Calculated properties

With r²SCAN, we obtain for hexagonal CuGe3Hf5 (P6_3/mcm) a bulk modulus of 144 GPa. With r²SCAN, we obtain for KTh2(PO4)3 (C2/c) a bulk modulus of 93 GPa. Calculations on Sr3Mg5Se8 (R-3m) with r2SCAN+rVV10 yield a bulk modulus of 58 GPa. With r²SCAN, we obtain for cubic OTi2 (Fd-3m) a bulk modulus of 183 GPa. With GGA-PBEsol, we obtain for cubic CoGa (P2_13) a bulk modulus of 179 GPa. With r²SCAN, we obtain for cubic Ca6Ni16Si7 (Fm-3m) a bulk modulus of 129 GPa. Calculations on half-Heusler LiMgSb with r2SCAN+rVV10 yield a bulk modulus of 39 GPa. Calculations on Ni9Pt (Cmmm) with r²SCAN yield a bulk modulus of 219 GPa. In the lab, O3Ti2 (Pnma) shows a bulk modulus of 296 GPa (powder, synchrotron X-ray diffraction in a diamond anvil cell). Calculations on Th2S3-type O3Ti2 with r2SCAN+U yield a bulk modulus of 209 GPa. With r2SCAN+rVV10, we obtain for hexagonal La2Th (P6/mmm) a bulk modulus of 35 GPa. Calculations on rhombohedral BO2Tl (R-3c) with r2SCAN+rVV10 yield a bulk modulus of 40 GPa. With r2SCAN+rVV10, we obtain for Sr2CaF6 (P3112) a bulk modulus of 82 GPa.